Calculated properties

cubic lanthanum aluminium oxide
functional: PBE+D4
volume: 10.8 Å³/atom
measured: volume 11.08 Å³/atom (diffraction)